DFT results

HSE06 hybrid DFT predicts that a (11-20)-oriented surface of Ni2SnSb (P-6m2) (9.8 Å thick layer) (remark: doubtful: it includes the strain energy of another functional's geometry) has a surface energy per unit area of 1.28 J m⁻². HSE06 hybrid DFT gives Lu2O2Se (P-3m1) a cell parameter a of 3.759 Å, a c of 6.710 Å, a crystallographic density Dx of 9.319 g/cm^3, an average nearest-neighbor distance ⟨dNN⟩ of 2.377 Å and a shortest interatomic distance of 2.241 Å. Experiment gives Lu2O2Se (P-3m1) a = 3.741 Å (single crystal, 100 K, single-crystal X-ray diffraction). HISS predicts that Sr2SnO4 (Cmce) has a calculated max. energy gap near EF of 5.863 eV and a calculated HOMO-LUMO gap of 5.863 eV. When it is measured, the optical gap is 4.6 eV (roughly, at an unstated temperature, by optical absorption). HSE12s predicts that a (10-10)-oriented surface of CsKNaP (P-3m1) (4.5 Å thick layer) has a calculated electronic band gap of 0.19 eV. MS0 predicts that a neutral Hf-on-Ti antisite (site 1 of 2) in HfTi3Zn4 (P4/mmm) (32-atom cell, from the pure elements) (remark: doubtful: it includes the strain energy of another functional's geometry) has an E_f of 0.09 eV. HSE06 hybrid DFT predicts that a (0 1 0)-oriented surface of BaPtBi3 (Pmn2_1) (13.1 Å thick layer) has a calculated electronic band gap of 0.00 eV. DFT (PBEsol) predicts that YMoN3 (P21/m) has a calculated electronic band gap of 1.21 eV. r2SCAN meta-GGA gives a neutral C-site vacancy in KNiAu3C6N6 (P312) (34 atoms/cell) a calculated max. energy gap near EF of 1.423 eV and a calculated HOMO-LUMO gap of 1.423 eV. DFT-LDA gives P substituting for Si (next to 1 C) in GeSi6C (Amm2) (1 in every 24 substituted) a mean density of states in a window of roughly ±0.4 eV centred on EF of 0.138 states/eV per atom. DFT (PBEsol) predicts that Si substituting for Ga in UPtGa (P-62m) (16.7% Si) has a cell parameter a of 6.886 Å, a c of 4.080 Å, a mean dopant-site bond length (CN = 12) of 2.949 Å and a ΔV_atom/V_atom of -0.428 %. vdW-DF2 predicts that the (001) surface of Ca2RhF8 (C2/m) (4.2 Å film) has an IP of 8.19 eV. MACE-MPA-0 (machine-learned potential) gives Zr2TiNi4Ge4 (Immm) a mean atomic volume of 14.9 Å3/atom. HSE06 hybrid DFT gives the (101) surface of Pd5Cu4 (I4/mmm) (6.7 Å film) a mean density of states in a window of roughly ±0.2 eV centred on EF of 0.393 states/eV per atom. PBEsol+D3 predicts that Li2PbS2Se (Cmc2_1) (remark: doubtful: it includes the strain energy of another functional's geometry) has an E_form of -0.76 eV per atom. DFT (PBEsol) gives a (0 0 1)-oriented surface of RhCo (P2/m) (18.9 Å thick layer) a mean density of states in a window of roughly ±0.2 eV centred on EF of 1.526 states/eV per atom, a degree of spin polarisation around EF of -16.61 % and a highest spin moment of any atom of 1.811 μ_B. r2SCAN+SOC predicts that a (1 0 0)-oriented surface of CaRhBi (Pnma) (14.6 Å thick layer) (remark: doubtful: it includes the strain energy of another functional's geometry) has a surface energy per unit area of 0.77 J m⁻². DFT (PBEsol) predicts that a (11-20)-oriented surface of RbPdF6 (R-3m) (11.6 Å thick layer) has a surface energy per unit area of 0.08 J m⁻². DFT (PBEsol) predicts that Fe4PdPtB4 (P4/m) has a mixing energy relative to Fe2PdB2 and Fe2PtB2 in the P4/mbm structure of 0.981 meV/atom, a Hill-averaged Poisson ratio of 0.333, a longitudinal wave velocity of the polycrystalline aggregate of 6.201 km/s, a S-wave velocity of the polycrystalline material of 3.101 km/s and a Debye characteristic temperature from elastic data of 490.4 K. HISS gives MgVI4 (P2/m) a conduction-band effective mass of 0.47 mₑ. PBEsol+DMFT gives Zn substituting for Ga in Fe4Ir2GaGe (P-4m2) (1 in 4) a highest long-lived on-site d-electron moment in the paramagnetic (PM) phase of 2.556 μ_B and a maximum short-time (τ = 0) d-shell moment of 2.767 μ_B. optB88-vdW gives Ca3La3Pd4 (C2) a mean density of states in a window of roughly ±0.4 eV centred on EF of 0.741 states/eV per atom. r2SCAN+D3(BJ) gives B2TeSeS2 (P-1) (remark: doubtful: the cell and its end members may not have kept one structure) a mixing energy relative to BSeS and BTeS in the P-1 structure of -0.099 meV/atom. r2SCAN+D3(BJ)+SOC gives a (1 1 0)-oriented surface of Pd4AuSn (C2/m) (10.7 Å thick layer) a surface energy per unit area of 1.95 J m⁻². GAM predicts that Ta3MoRh2Co2 (Fmm2) has a mean density of states in a window of roughly ±0.4 eV centred on EF of 0.939 states/eV per atom and a mixing energy relative to Mo2RhCo and Ta2RhCo in the Pmmm structure of -6.915 meV/atom. TM predicts that Co4Ni (Immm) has a mean density of states in a window of roughly ±0.2 eV centred on EF of 1.016 states/eV per atom, a degree of spin polarisation around EF of -71.99 % and a highest spin moment of any atom of 1.737 μ_B. HSE06 hybrid DFT gives a (0 0 1)-oriented surface of LaAgCu (C2/m) (11.5 Å thick layer) (remark: doubtful: it includes the strain energy of another functional's geometry) a surface energy per unit area of 0.89 J m⁻². DFT-LDA predicts that a neutral Li interstitial in Al3P2As (Pm) (48-atom cell, from the pure elements) (remark: doubtful: it includes the strain energy of another functional's geometry) has an E_f of 0.02 eV. r2SCAN meta-GGA predicts that Zr substituting for Ti in Sc4TiIr5 (P4/mmm) (1 in every 4 substituted) has a mean density of states in a window of roughly ±0.4 eV centred on EF of 0.428 states/eV per atom. TM gives Ru substituting for Lu in LuVO4 (C2/c) (1 in every 4 substituted) (remark: doubtful) a calculated max. energy gap near EF of 0.662 eV. Experimentally, undoped LuVO4 (I41/amd) has a band gap of 3.87 eV (luminescence excitation spectra). r2SCAN+D4 gives a (1 0 0)-oriented surface of LaBiO2Te (I4mm) (4.0 Å thick layer) a calculated lowest direct bandgap of 1.918 eV. optPBE-vdW predicts that CuHgF5 (C2/m) has a highest spin moment of any atom of 0.813 μ_B. rVV10 gives a neutral S-site vacancy in W3MoS2Te6 (Pmm2) (24-atom simulation cell, with respect to the elemental phases) an E_f of 3.55 eV.